First-principles data

GGA-PBE run on zinc indium selenide [I4̄], -2% biaxial strain in the (001) plane finished: cell length a = 5.693 Å, unit cell dimension c = 11.99 Å, density = 5.219 g/cm³, mean nearest-neighbour distance = 2.531 Å, minimum first-shell distance around In = 2.627 Å, longest In–X distance (X = first-shell neighbor) = 2.637 Å [expt.: unstrained ZnIn2Se4 (I-4): a = 5.711, c = 11.42 Å (diffraction); unstrained ZnIn2Se4 (defect chalcopyrite, I-4): density = 5.36 g/cm³ (298 K)]
GGA-PBEsol run on Nb₂WV₂C₅ [R3̄m], -2% biaxial strain in the (0001) plane finished: lattice strain perpendicular to the (0001) planes = 1.849 %
GGA-PBEsol run on In3GaAl2Sb6 [P-4m2] finished: Θ_D (elastic) = 226.8 K
GGA-PBE run on InS, sheet finished: ionization potential (IP) = 6.36 eV